DFT results

Ga2Al4AsSb5 in C2, Ge substituting for Sb (site 2 of 5), 1 in 15; DFT (PBEsol); substitution energy E_sub 0.7 eV
MgO2 in Pa-3, Ru substituting for Mg, 1 in 8; vdW-DF-cx (remark: doubtful: it includes the strain energy of another functional's geometry); substitution energy E_sub 4.1 eV
KLaTi2O6 in Imm2, substitutional F on the O site (site 2 of 3), 1 out of 24; hybrid DFT (HSE06); calculated widest DOS gap near the Fermi level EF 3.489 eV; calculated highest occupied to lowest unoccupied eigenvalue gap 0.000 eV
monoclinic digallium trisulfide; optB88-vdW; calculated widest DOS gap near the Fermi level EF 1.819 eV; calculated highest occupied to lowest unoccupied eigenvalue gap 1.819 eV [experiment: band gap = 3.05 eV (monoclinic, single crystal, 300 K, thermoreflectance)]
21R-carborundum, substitutional In on the Si site (site 5 of 7), 14.3% In doping; DFT (LDA); calculated widest DOS gap near the Fermi level EF 0.367 eV; calculated highest occupied to lowest unoccupied eigenvalue gap 0.000 eV [experiment: undoped SiC (21R, R3m): band gap = 2.86 eV (exciton energy gap, at 4.2 or 6 K)]
Cs2RhF4Cl2 in I4/mmm, neutral Cl self-interstitial, 36-atom cell, μi = μi(pure element); r2SCAN+D3(BJ); energy of formation 1.2 eV
Cd2HgSe2Te in Imm2, (010) surface, 11.1 Å film; HSE12+SOC; ionization energy 5.8 eV
Hf2S3Se in Pm, sheet, 1 layer; rVV10; ionization energy 6.1 eV
Bi2InSbSTe5 in Pm; PET-OMAD-S+D3(BJ) (machine-learned potential); Voigt–Reuss–Hill shear modulus 18.63 GPa; aggregate Young's modulus Y (VRH) 49.08 GPa; maximum zone-centre vibrational frequency of the computational cell 187.0 cm-1; Poisson's ratio from the Hill-averaged bulk and shear moduli 0.318
Ta4CN in C2/m, neutral N antisite on the C site, 36-atom cell, μi = μi(pure element); DFT (PBEsol); energy of formation -0.7 eV
(001)-oriented Au2Cu surface in I4/mmm, 11.4 Å thick film; HSEsol+SOC; calculated E_gap 0.0 eV
PtAu in Cmmm; hybrid DFT (HSE06); density of states within about 0.2 eV of the Fermi energy 0.402 states/eV per atom; Fermi velocity averaged over the Fermi surface 9.272 10⁵ m/s
Cd2Zn5S6Se in R3m, neutral Cd antisite on the Zn site (site 1 of 5), 42-atom cell, μi = μi(pure element); hybrid DFT (HSE06) (remark: doubtful: it includes the strain energy of another functional's geometry); energy of formation 0.4 eV
nickel orthovanadate in Cmce, substitutional Ru on the vanadium site, 1 out of 4; TM (remark: doubtful: it includes the strain energy of another functional's geometry); substitution energy E_sub 6.2 eV
Mg6Rh2Pd in P-3m1, (0001) surface, 16.9 Å film; MS-B86bl; density of states within about 0.2 eV of the Fermi energy 0.318 states/eV per atom
(010)-oriented La2ScTiO6 surface in P21/c, 8.5 Å thick film; DFT (r2SCAN); calculated E_gap 0.6 eV
Co2AlGe2, slab model of the (0001) surface, ≈9-Å-thick layer with the outermost Ge substituted by Si, indices in the ordered crystal's lattice basis; DFT (r2SCAN); electron work function 5.0 eV
Mg8Au3Bi2 in Cmmm; r2SCAN+rVV10; density of states within about 0.4 eV of the Fermi energy 0.249 states/eV per atom
CaNb2Ir2 in I4/mmm, substitutional Mn on the Ir site, 1 out of 10; TM; density of states within about 0.4 eV of the Fermi energy 0.527 states/eV per atom
(100)-oriented Sc4Ga2O surface in I4/mmm, 4.2 Å thick film; DFT (r2SCAN); conduction band minimum below the vacuum level 2.9 eV
CsNa2Bi in Pmmn, neutral missing Bi atom, 32-atom cell, μi = μi(pure element); r2SCAN+SOC (remark: doubtful: it includes the strain energy of another functional's geometry); energy of formation 3.0 eV
Sc6In2O in Fm-3m, (111) surface, 5.1 Å film; hybrid DFT (HSE06); calculated E_gap 0.0 eV
Hf2ZrNbN4 in P-6m2, Pb substituting for Zr, 1 in 4; r2SCAN-L; density of states within about 0.4 eV of the Fermi energy 0.360 states/eV per atom
(10-10)-oriented NiAs-type magnesium selenide surface in P63/mmc, 10.0 Å thick film; HISS+SOC; calculated smallest direct gap 3.393 eV [experiment: bulk MgSe (zinc blende, F-43m): band gap = 4.05 eV (300 K)]